First-principles data

## La2MoO6 (space group R-3)
HSE06 results
calculated minimum vertical band gap: 3.719 eV
experiment: La2MoO6 (I-42m): band gap = 3.65 eV (powder, absorption edge from reflection spectrum)

## FeNiB₂ (space group Amm2, no. 38), +1% (001) biaxial strain, out-of-plane dimension fixed
LDA results
density of electronic states g(E) within roughly 0.2 eV on either side of the Fermi level: 0.438 states/eV per atom
mean Fermi velocity ⟨vF⟩: 3.154 10⁵ m/s
degree of spin polarisation around EF: 6.92 %
largest single-site spin moment (m_max): 1.131 Bohr magnetons

## RbPbI₂Br (space group Pmmm, no. 47)
LDA results
effective mass of electrons: 0.23 m_0

## HfZrSi₂O₈ (space group C222, no. 21), +1% axial strain along [100] at fixed cross-section
HSE06@PBE results
calculated minimum vertical band gap: 5.499 eV

## TlBi (space group R-3m)
PBEsol+D3 results
remark: doubtful
mean Fermi velocity ⟨vF⟩: 10.26 10⁵ m/s

## Be₄TeO₇ (space group F4̄3m, no. 216)
MACE-MPA-0 (machine-learned potential) results
formation energy: -2.33 eV per atom

## Hf₂PtNiGe₂ (space group P4̄m2, no. 115)
PBE results
lattice constant a: 4.239 Å
length of lattice vector c: 6.079 Å
calculated density: 11.49 g/cc
mean nearest-neighbour distance: 2.576 Å
shortest Pt–X distance (X in the first shell): 2.645 Å
maximum distance from Pt to its first-shell neighbors: 2.661 Å

## IrPtCu (space group P3m1), on the lattice of CoPtCu
revPBE results
density of electronic states g(E) within roughly 0.2 eV on either side of the Fermi level: 1.161 states/eV per atom
mean Fermi velocity ⟨vF⟩: 3.796 10⁵ m/s

## TiSiC₂ (space group P3m1, no. 156), P3m1-type order, 38% pairs of dissimilar atoms
MACE-MPA-0 (machine-learned potential) results
V/N: 11.9 A^3/atom

## Pb₃STe₂ (space group Cmmm, no. 65)
r2SCAN+rVV10 results
remark: doubtful: it includes the strain energy of another functional's geometry
formation energy: -0.51 eV per atom

## BeAl (space group P-6m2)
rev-vdW-DF2 results
density of electronic states g(E) within roughly 0.2 eV on either side of the Fermi level: 0.392 states/eV per atom
mean Fermi velocity ⟨vF⟩: 11.36 10⁵ m/s

## A-gadolinium(III) oxide, -1.5% uniaxial deformation along [11̄00]
r2SCAN results
magnetic moment: 2.80 μB per atom

## KAg₂Cl₃ (space group Immm, no. 71), with the lattice vectors of KNa₂Cl₃
LDA results
softest optical mode frequency at q = 0 (negative if unstable): -67.02 cm⁻¹

## GeSi₂N₄ (space group R3m, no. 160), under biaxial strain of +2.4% in the (112̄0) plane
LDA results
calculated minimum vertical band gap: 2.329 eV

## Hf₂Ti₃N₅ (space group Immm, no. 71), under biaxial strain of +3% in the (010) plane
PBEsol results
density of electronic states g(E) within roughly 0.2 eV on either side of the Fermi level: 0.385 states/eV per atom
average in-plane normal stress (+ tensile, − compressive): 16.97 GPa

## In2SeS (space group Pm), -1% uniaxial strain along [100]
HSE06@PBE results
calculated minimum vertical band gap: 1.243 eV

## Hf₂SSe₂Te, two-dimensional crystal, +0.8% in-plane biaxial strain
PBE results
vacuum work function: 4.89 eV

## Al₃Ge₂ (space group P4/mbm, no. 127)
PBE results
remark: doubtful: it relaxed to a cell whose proportions differ from the given one's by over 8%
V/N: 18.3 A^3/atom

## MgSn5O6 (space group Cm), +1.6% uniaxial strain along [010]
CHGNet 0.3.0 (machine-learned potential) results
strain energy: 1.375 meV atom⁻¹
σ (uniaxial, tension positive): 1.380 GPa

## KScZr₂O₆ (space group Pmm2, no. 25)
optB86b-vdW results
remark: doubtful
harmonic mean of the directional hole effective masses: 1.984 m_0

## Pb6SnS7 (space group R-3), -1% uniaxial strain along [11-20]
PBEsol results
strain energy: 0.245 meV atom⁻¹
σ (uniaxial, tension positive): -0.414 GPa

## Hf₂Ti₂Si₃Ge (space group Pm, no. 6)
SevenNet-l3i5 (machine-learned potential) results
V/N: 16.5 A^3/atom

## Zr2MoRu3Si3 (space group Amm2)
PBEsol results
V/N: 14.9 A^3/atom

## TiCrCSi (space group R3m, no. 160), -1.5% uniaxial deformation along [0001]
r2SCAN results
lattice constant a: 2.978 Å
length of lattice vector c: 18.45 Å
calculated density: 4.922 g/cc
mean nearest-neighbour distance: 2.144 Å
shortest Si–X distance (X in the first shell): 2.536 Å
maximum distance from Si to its first-shell neighbors: 2.978 Å

## Rb₂MnFe₃F₁₀ (space group P1̄, no. 2)
PBE+U results
magnetic moment: 0.06 μB per atom

## Pb₂TiNbO₆ (space group P4/mmm, no. 123)
SevenNet-l3i5 (machine-learned potential) results
remark: without LO-TO splitting
highest-frequency Γ mode without LO–TO splitting: 547 cm⁻¹

## AuSb₂GaTe₅ (space group P3̄m1, no. 164), P3̄m1-type order, 0% pairs of dissimilar atoms
rVV10 results
V/N: 30.3 A^3/atom

## CaNi₄B (space group P6/mmm, no. 191)
PBE results
magnetic moment: 0.00 μB per atom

## Zintl phase NaIn
MS2 results
calculated band gap: 0.00 eV

## rhombohedral antimony (space group R3̄m, no. 166), pressurized to 4 GPa
PBE results
softest optical mode frequency at q = 0 (negative if unstable): 80.80 cm⁻¹

## ScPb₂BiO₆ (space group Fm3̄m, no. 225)
PBEsol results
remark: doubtful
harmonic mean of the directional hole effective masses: 1.555 m_0

## Hf3Se2Te4 (space group P3m1)
PBE+D3(BJ) results
V/N: 27.2 A^3/atom